crystal, symmetry, system, measured, theory, remark, result
Mo1 Ti2 Zn2 Zr1, "Cmmm, #65", +3% axial strain along [001] at fixed cross-section, -, HSE06, -, mean density of states in a window of roughly ±0.2 eV centred on EF 0.737 states/eV per atom; total energy per atom referenced to zero strain 8.618 meV/atom; uniaxial stress (tension positive) 4.965 GPa
CsCl-type cobalt monosilicide, "Pm-3m, #221", -, -, WC, doubtful: the cell is unstable against strain in DFT, stiffness matrix element C11 206.7 GPa; stiffness matrix element C12 230.9 GPa; stiffness matrix element C44 73.64 GPa
Heusler Co2MnGa, Fm-3m, +2.4% biaxial strain in the (001) plane, "unstrained Co2MnGa (L21, Fm-3m): ordered moment = 3 μB (for Mn)", WC, -, mean density of states in a window of roughly ±0.2 eV centred on EF 0.607 states/eV per atom; Fermi velocity averaged over the Fermi surface 1.842 10⁵ m/s; DOS spin polarization near EF 71.61 %; largest single-site spin moment (m_max) 2.617 μ_B
Bi1 Li1 O6 Sc2, "R3, #146", -2.25% biaxial strain parallel to (0001), -, HISS, doubtful, CBM effective mass 0.83 m₀
Be3 Hg1 S3 Te1, "P3m1, #156", -, -, PET-MAD-S 1.6+D3(BJ) (machine-learned potential), without LO-TO splitting, maximum zone-center phonon frequency (no LO-TO splitting) 634 cm-1
Mn1 Ni7, "Fm-3m, #225", under an applied pressure of 8 GPa, -, HSEsol, -, calculated VBM–CBM gap 0.00 eV
CH4N2Se, Pmc21, +5.4% shear strain between [100] and [001], -, PET-OMat-S+D3(BJ) (machine-learned potential), -, total energy per atom referenced to zero strain 0.080 meV/atom; shearing stress (τ) -0.026 GPa
Li6PO5Br, F-43m, -, -, MACE-MPA-0 (machine-learned potential), -, Hill shear modulus 33.56 GPa; modulus of elasticity (Hill average) 85.77 GPa; stiffness matrix element C11 108.2 GPa; stiffness matrix element C12 42.40 GPa; stiffness matrix element C44 34.02 GPa; Poisson's ratio from the Hill-averaged bulk and shear moduli 0.278
Al1 La1 O5 Ti1, "C2/c, #15", "+3% biaxial strain parallel to (001), zero out-of-plane strain", -, HSE06, -, average nearest-neighbor distance ⟨dNN⟩ 1.890 Å; min. La–1NN distance 2.325 Å; first-shell La bond distance (max.) 2.658 Å
Cu4 Nb1 Ti4 W3, "P-1, #2", under an applied pressure of 10 GPa, -, r²SCAN+SOC, -, mean density of states in a window of roughly ±0.4 eV centred on EF 0.605 states/eV per atom
Al4 As10 Ga2 In1 Sc3, "C2, #5", -, -, PBEsol, -, V/N 24.8 Å3/atom
ordered Li2Si0.5Ge0.5S3, "Cm, #8", -, -, r2SCAN, -, V/N 19.6 Å3/atom
GdAlH6, R-3m, -, -, sX-LDA, -, total magnetic moment per atom 0.87 Bohr magnetons per atom
Ba2 Cu1 In1 O3 S1, "P4/nmm, #129", -, -, PBEsol, -, V/N 17.4 Å3/atom
C10H14O4Pt, P-1, -, -, rVV10, doubtful, CBM effective mass 2.78 m₀
Co1 In3, "P4_2/mnm, #136", +0.8% biaxial strain parallel to (100), unstrained Co1 In3 (P42/mnm): volume = 20.70 Å³/atom (diffraction), PBEsol, -, V/N 20.3 Å3/atom
cubic perovskite rubidium lead trichloride, "Pm-3m, #221", -, -, PBEsol, -, heat of formation -1.49 eV per atom
ReO3-type scandium fluoride, -, "ε_[110] = -2%, uniaxial", "unstrained ScF3 (Pm-3m): volume = 16.15 Å³/atom (300 K, diffraction)", PBEsol, -, V/N 16.2 Å3/atom
Sn4S3Te, Amm2, +1.6% biaxial strain in the (100) plane, -, SevenNet-0 (machine-learned potential), -, total energy per atom referenced to zero strain 2.389 meV/atom; average of the two in-plane principal stresses (tension taken as positive) 0.831 GPa
gadolinium trihydride, "P6_3/mmc, #194", +2% biaxial strain parallel to (0001), -, PBEsol, -, mean density of states in a window of roughly ±0.2 eV centred on EF 0.039 states/eV per atom; DOS spin polarization near EF 34.71 %; largest single-site spin moment (m_max) 6.801 μ_B; total energy per atom referenced to zero strain 5.517 meV/atom; average of the two in-plane principal stresses (tension taken as positive) 4.731 GPa
Fe1 Ni12 Pt3, "P4/mmm, #123", -, -, EAM (force field), -, wavenumber of the lowest-lying optical phonon at the Brillouin zone centre (negative if imaginary) 63.61 cm-1
Mn4 Pt1 Rh1, "F-43m, #216", -, -, TM, not the ground state, heat of formation 0.01 eV per atom
Ag1 Hf1 Mg1 Y1, "P4mm, #99", -, -, optB88-vdW, doubtful: it includes the strain energy of another functional's geometry, heat of formation -0.07 eV per atom
Co4 Ta1 Ti3, "R-3m, #166", -, -, PBEsol+DMFT, -, maximum dynamically screened moment of a d shell in the paramagnetic state 0.328 μ_B; largest instantaneous d-shell magnetic moment 1.613 μ_B; m*/m_band 1.415
La1 O4 Y2, "Cmcm, #63", "+1.5% biaxial strain parallel to (001), zero out-of-plane strain", -, r2SCAN, -, total energy per atom referenced to zero strain 7.266 meV/atom; average of the two in-plane principal stresses (tension taken as positive) 5.067 GPa
ordered Mg6ZnIn1.5Ga0.5, "P-6, #174", +3% biaxial strain parallel to (10-10), -, PBEsol, -, mean density of states in a window of roughly ±0.4 eV centred on EF 0.402 states/eV per atom; total energy per atom referenced to zero strain 8.714 meV/atom; average of the two in-plane principal stresses (tension taken as positive) 1.993 GPa
Mn1 Pd4, "P-1, #2", "ε_[010] = +0.5%, uniaxial", -, PBEsol, -, V/N 14.4 Å3/atom
Cd1 Li1 Yb1, "P-6m2, #187", -, -, SCAN, -, mean density of states in a window of roughly ±0.2 eV centred on EF 0.673 states/eV per atom
Ag2 Li1 Sb1 Se4, "P-42m, #111", -, -, r2SCAN, -, wavenumber of the lowest-lying optical phonon at the Brillouin zone centre (negative if imaginary) 22.85 cm-1
rhombohedral BiAlO3, "R3c, #161", -, -, PBEsol, -, calculated minimum direct energy gap 2.925 eV
HfSi6C7, Imm2, -, -, GW (G₀W₀@PBEsol), -, calculated minimum direct energy gap 1.484 eV
Ag1 Au1 Ba2 In1, "Imm2, #44", -, -, r2SCAN, -, heat of formation -0.56 eV per atom